DFT results

Compound	Symmetry	System	observed	Theory	Remark	Result
Ti₅Zr	P6̄m2	uniaxial strain ε = +1% along [112̄0]	-	DFT (PBEsol)	-	density of states within about 0.2 eV of the Fermi level 1.029 states/eV per atom; energy relative to the unstrained cell 0.657 meV/atom; uniaxial stress, positive in tension 1.113 GPa
Al₂PAs	P4̄m2	applied [100]–[001] shear of +5.4%	-	DFT-LDA	-	energy relative to the unstrained cell 11.41 meV/atom; shear stress 3.205 GPa
titanium dioxide	P4₂/nmc	at the lattice parameters of ZrO₂	unstrained TiO2 (rutile, P42/mnm): highest zone-centre phonon = 826 cm⁻¹ (B2g, highest Raman-active mode)	DFT (PBEsol)	without LO-TO splitting	highest zone-center phonon frequency 567 cm-1
zinc-blende InSb	F-43m	-	volume = 33.85 Å³/atom (diffraction)	DFT (PBE)	-	volume 36 Å³/atom
CdSnS₂	P4/mmm	uniaxial strain ε = +1% along [100]	-	PBEsol+SOC	-	density of states within about 0.2 eV of the Fermi level 0.193 states/eV per atom; mean Fermi velocity 6.431 10⁵ m/s
C15 CaNi2	Fd-3m	at 1.5 GPa	-	DFT (PBE)	-	volume 15 Å³/atom
orthorhombic perovskite barium titanate	-	-2.4% uniaxial deformation along [100], cell otherwise fixed	-	PET-MAD-S 1.6 (machine-learned potential)	-	energy relative to the unstrained cell 6.931 meV/atom; uniaxial stress, positive in tension -7.358 GPa
SrC₂N₂S₂	C2/c	-3% biaxial strain in (001), no Poisson relaxation	-	PET-OMAD-S (machine-learned potential)	-	energy relative to the unstrained cell 8.174 meV/atom; mean in-plane stress, positive in tension -2.462 GPa
W₂S₃Se	-	isolated sheet, isotropic in-plane strain of +0.75%	-	DFT (PBEsol)	doubtful	electron affinity 3.6 eV
GaCsTe₂	C2/c	-3% biaxial strain in (010), no Poisson relaxation	-	PBE+D3(BJ)	doubtful	hole mass (harmonic mean over directions) 0.670 m_e
WNbSi₄	C2/m	-	-	DFT (PBE)	-	lattice constant a 8.667 Å; lattice constant b 3.256 Å; lattice constant c 6.517 Å; density 7.575 g/cm³; mean distance to the nearest neighbour 2.652 Å; β of the conventional cell 112.0 °
BiCuOTe	P4/nmm	uniaxial strain ε = -3% along [001]	-	DFT (PBE)	-	volume 20 Å³/atom
FeCoB₂	Amm2	-	-	SevenNet-l3i5 (machine-learned potential)	-	lowest optical phonon at the zone centre (negative if imaginary) 204.9 cm⁻¹
K5Sr2P3	Fmmm	-	-	PBE0	-	calculated band gap 1.7 eV
LuVHg	Fmm2	-	-	DFT (r2SCAN)	doubtful: it includes the strain energy of another functional's geometry	formation energy -0.1 eV/atom
RbLuTe₂	I4/mcm	-	-	DFT (PBEsol)	-	volume 37 Å³/atom